DFT results

[PBEsol] Na₃LiS₄ [P-6m2], -3% uniaxial strain along [0001]: atomic volume = 20.1 Å^3/atom
[PBE+D3(BJ)] ZrSSe [R3m]: atomic volume = 22.9 Å^3/atom
[PBEsol] MnCoGa₂ [I4/mmm], -2.25% uniaxial strain along [001]: atomic volume = 12.3 Å^3/atom; vs expt.: unstrained MnCoGa2 (Fm-3m): volume = 12.47 Å³/atom (diffraction)
[PET-OMat-S (machine-learned potential)] AlGaNAs [Cm]: atomic volume = 16.8 Å^3/atom
[TPSS] dhcp palladium [P6₃/mmc]: atomic volume = 14.9 Å^3/atom; vs expt.: Pd (Fm-3m): volume = 14.75 Å³/atom (diffraction)
[PBEsol] Ge₂SiN₄ [Pm], +3% biaxial strain in the (001) plane: atomic volume = 12.1 Å^3/atom
[PBE] MoAg [Cmmm], +1.2% uniaxial strain along [100]: atomic volume = 16.6 Å^3/atom
[PBE] Mn2PtPdNi4 [Pmmm]: atomic volume = 12.7 Å^3/atom
[PBE+U] Rb₂CoNi₃F₁₀ [P-1]: atomic volume = 15.4 Å^3/atom
[PBE+D4] wurtzite aluminum antimonide: atomic volume = 29.1 Å^3/atom; vs expt.: AlSb (F-43m): volume = 28.86 Å³/atom (diffraction)
[PBEsol] In₂AlGaO₆ [Cm]: atomic volume = 12.1 Å^3/atom
[PET-OMAD-S (machine-learned potential)] AuAg₃In₂ [P-6m2], at 8 GPa: atomic volume = 17.3 Å^3/atom
[r2SCAN] WMoN₂ [Pmm2], -0.75% uniaxial strain along [010]: atomic volume = 10.2 Å^3/atom
[MACE-MPA-0 (machine-learned potential)] RhCo₄Ag [P-6]: atomic volume = 12.9 Å^3/atom
[MACE-MPA-0 (machine-learned potential)] SnSi2CGe2 [Imm2], +3.6% biaxial strain in the (100) plane: atomic volume = 20.3 Å^3/atom
[LDA] Ge₈SSe₇ [Pm], -2.4% biaxial strain in the (001) plane: atomic volume = 20.4 Å^3/atom
[PET-OMat-S (machine-learned potential)] ScAlN₂ [R3m], +1.5% biaxial strain in the (10-10) plane: atomic volume = 12.9 Å^3/atom
[r2SCAN] molybdenum mononitride [P6₃/mmc]: atomic volume = 10.0 Å^3/atom; vs expt.: MoN (P63mc): volume = 10.01 Å³/atom (diffraction)
[PBE] B₂NAs [R3m]: atomic volume = 9.9 Å^3/atom
[PET-OMAD-S (machine-learned potential)] Ir5B4 [P63/mmc], +1% biaxial strain in the (0001) plane: atomic volume = 11.0 Å^3/atom
[PBE+D3(BJ)] In₃As₂Sb [Imm2]: atomic volume = 30.9 Å^3/atom
[PBEsol] WMo₂ [Fmmm], +4.5% uniaxial strain along [001]: atomic volume = 15.7 Å^3/atom
[revPBE+D3(BJ)] Be4SeS3 [P-43m]: atomic volume = 14.4 Å^3/atom
[PET-OMat-S (machine-learned potential)] Mg2Zn2S2SeTe [P1], -2% biaxial strain in the (001) plane: atomic volume = 24.3 Å^3/atom